Simulation summary

[HSE06 hybrid DFT] Mo2IrRh (space group No. 123), under biaxial strain of +1.6% in the (001) plane: density of states within about 0.2 eV of the Fermi level = 0.395 states/eV per atom, mean Fermi velocity = 8.628 10⁵ m/s, energy relative to the unstrained cell = 13.85 meV/atom, mean in-plane stress, positive in tension = 9.319 GPa
[revTPSS] Hf4Sb3AsBi4 (space group No. 107) (remark: doubtful: it includes the strain energy of another functional's geometry): formation energy = -0.21 eV/atom
[SCAN] In4AlN5 (space group No. 160), -1.5% [1-100] uniaxial strain: calculated band gap = 0.20 eV
[DFT (PBEsol)] zinc fluorotitanate (space group No. 225): shear modulus (Hill average) = 34.91 GPa, Young's modulus (Hill average) = 93.04 GPa, elastic constant C11 = 193.6 GPa, elastic constant C12 = 42.11 GPa, elastic constant C44 = 19.54 GPa
[MACE-MPA-0 (machine-learned potential)] Ca2CN2O (space group No. 166) (remark: without LO-TO splitting): highest zone-center phonon frequency = 2101 cm-1
[HSE06 hybrid DFT] ScPd4CuGa2 (space group No. 123): calculated band gap = 0.00 eV
[DFT (PBEsol)] nickelous oxide (space group No. 131): density of states within about 0.4 eV of the Fermi level = 0.481 states/eV per atom, shear modulus (Hill average) = 56.16 GPa, Young's modulus (Hill average) = 154.7 GPa, elastic constant C11 = 301.8 GPa, elastic constant C12 = 104.3 GPa, elastic constant C13 = 178.2 GPa; vs experiment: NiO (Fm-3m): shear modulus = 90.8 GPa (at 298 K, from the elastic constants), Young's modulus = 231.9 GPa (single crystal, 298 K)
[DFT-LDA] Ta5Mn (space group No. 123): calculated band gap = 0.00 eV
[DFT (PBEsol)] LiCa4Ga3N6 (space group Im-3m): volume = 15.6 Å³/atom
[PBEsol+SOC] CuPt4Al5 (space group P4/m): density of states within about 0.2 eV of the Fermi level = 0.330 states/eV per atom
[DFT (PBEsol)] CuAu-ordered copper gallium ditelluride: lowest optical phonon at the zone centre (negative if imaginary) = 53.10 cm⁻¹
[r2SCAN meta-GGA] epsilon-bismuth sesquioxide, under biaxial strain of -1.5% in the (100) plane: lowest optical phonon at the zone centre (negative if imaginary) = 30.96 cm⁻¹, mean electronic relative permittivity = 5.161, long-wavelength refractive index (mean over directions) = 2.272; vs experiment: unstrained Bi2O3 (cubic): refractive index = 2.42 (at 589 nm)